At the MACE-MPA-0 (machine-learned potential) level, cubic PtIrSi (F-43m, #216) shows a formation energy of 0.0 eV/atom. At the MACE-MPA-0 (machine-learned potential) level, trigonal MgGeZnO3 (P3m1, #156) shows a formation energy of -1.7 eV/atom. At the SevenNet-0 (machine-learned potential) level, CdZnGa4O8 (F-43m) shows a formation energy of -1.7 eV/atom. At the SCAN level, orthorhombic Ta2ZnPb (Pmmm, #47) (remark: doubtful: it includes the strain energy of another functional's geometry) shows a formation energy of 0.4 eV/atom. At the r2SCAN+rVV10 level, orthorhombic Mo3ReTe8 (Pmm2, #25) shows a formation energy of -0.2 eV/atom. At the PET-OMAD-S (machine-learned potential) level, Sc3InAl2N6 (Cm) shows a formation energy of -1.3 eV/atom. At the GGA-PBEsol level, rhombohedral La4Hf3O12 (R-3, #148) (remark: doubtful: it includes the strain energy of another functional's geometry) shows a formation energy of -3.6 eV/atom. At the r2SCAN+rVV10 level, trigonal MgZnO2 (P3m1, #156) (remark: doubtful: it includes the strain energy of another functional's geometry) shows a formation energy of -2.3 eV/atom. At the GGA-PBE level, TaNbP2 (Imm2) shows a formation energy of -1.0 eV/atom. At the LAK level, monoclinic LiCO2 (P2_1/c, #14) (remark: doubtful: it includes the strain energy of another functional's geometry) shows a formation energy of -1.8 eV/atom. Experimentally, it has a formation enthalpy of -1375 kJ/mol for Li2C2O4 (powder, 298.15 K, solution calorimetry). According to r²SCAN, monoclinic Y6ScGaN8 (C2/m, #12) (remark: doubtful: it includes the strain energy of another functional's geometry) has a formation energy of -1.7 eV/atom. According to SevenNet-0 (machine-learned potential), tetragonal Sn2SrCaTi4O12 (I4/mmm, #139) has a formation energy of -2.7 eV/atom. According to GGA-PBE, rhombohedral FeNiTi2O6 (R3, #146) has a formation energy of -2.2 eV/atom. At the GGA-PBEsol level, rhombohedral Mg5Zn3SSe7 (R3m, #160) shows a formation energy of -1.0 eV/atom. According to vdW-DF2, monoclinic MgZn3O4 (Cm, #8) has a formation energy of -2.1 eV/atom. According to PBE+D3(BJ), monoclinic TeSe5 (C2, #5) has a formation energy of 0.0 eV/atom. At the PBE+U level, trigonal Li2TmNiO4 (P3_121, #152) shows a formation energy of -2.3 eV/atom. At the r²SCAN level, trigonal Ge3Si2C3 (P3m1, #156) (remark: doubtful: it includes the strain energy of another functional's geometry) shows a formation energy of 0.4 eV/atom. According to r²SCAN, a two-dimensional structure of Mg3Pb2SiCl18 has a formation energy of -1.4 eV/atom. According to GGA-PBE, trigonal Al3PAs2 (P3m1, #156) has a formation energy of -0.5 eV/atom. At the r²SCAN level, monoclinic GaAl2As3 (Cm, #8) (39% unlike-species pairs, Cm ordering) shows a formation energy of -0.6 eV/atom. At the GGA-PBEsol level, Cs2TeBr3I3 (R3m) shows a formation energy of -1.1 eV/atom. At the GGA-PBE level, zinc-blende NbN (F-43m) (remark: doubtful: it includes the strain energy of another functional's geometry) shows a formation energy of -0.7 eV/atom. In experiments on NbN (phase not stated), the formation enthalpy is -235.1 kJ/mol (298 K). According to LDA, tetragonal Cd4ZnS3Te2 (I4mm, #107) has a formation energy of -0.4 eV/atom.